Computed values

| crystal | space group | system | lab value | theory | average volume per atom [Å^3/atom] |
|---|---|---|---|---|---|
| orthorhombic Co$_2$Ni$_5$ | Immm, #71 | uniaxial [100] strain of -1% | - | PET-OMat-S (machine-learned potential) | 10.7 |
| tetragonal SrLaGaO$_4$ | I4mm, #107 | ε$_{biax}$ = -1% in the (100) plane | - | PBE | 13.6 |
| T′-Pr$_2$CuO$_4$ | - | ε$_{biax}$ = -1% in the (001) plane | unstrained Pr2CuO4 (I4/mmm): volume = 13.69 Å³/atom (diffraction) | PBE | 13.2 |
| TiO2 | Fd-3m | -2.25% biaxial strain in the (110) plane | unstrained TiO2 (P42/mnm): volume = 10.39 Å³/atom (diffraction) | PBEsol | 23.8 |